Computed values

Task: estimate the PET-OMat-S+D3(BJ) (machine-learned potential) result for BeO (beryllium monoxide) (P6$_{3}$/m, no. 176) (external pressure of 6 GPa).
Answer: Tr(κ$_{L}$)/3 at 300 K 105.6 W m-1 K-1, lattice thermal conductivity perpendicular to the c axis at 300 K 68.23 W m-1 K-1, c-axis lattice thermal conductivity at 300 K 180.5 W m-1 K-1 and Tr(κ$_{L}$)/3 at 300 K with zero isotopic mass variance 106.1 W m-1 K-1
Experimentally, BeO (bromellite, P63mc) at ambient pressure has a thermal conductivity of 370 W/(m K) (in the basal plane). Experimentally, BeO (wurtzite, P63mc) at ambient pressure has a thermal conductivity of 250 W/(m K) (ceramic).

Task: estimate the vdW-DF3-opt2 result for GaAgSeTe (I2$_{1}$2$_{1}$2$_{1}$, no. 24).
Answer: ΔE$_{f}$ -0.29 eV/atom

Task: estimate the r2SCAN result for CdHg4Te5 (Imm2) (remark: without LO-TO splitting).
Answer: highest optical phonon frequency at Γ 144 cm⁻¹
Measurements on Hg0.8Cd0.2Te (alloy, F-43m) find a highest zone-centre phonon of 151.5 cm⁻¹ (film, 300 K, far-infrared reflectivity).

Q: What does r2SCAN give for Na$_{3}$H$_{2}$F (Immm, no. 71)?
A: The static ε$_{r}$ is 6.9.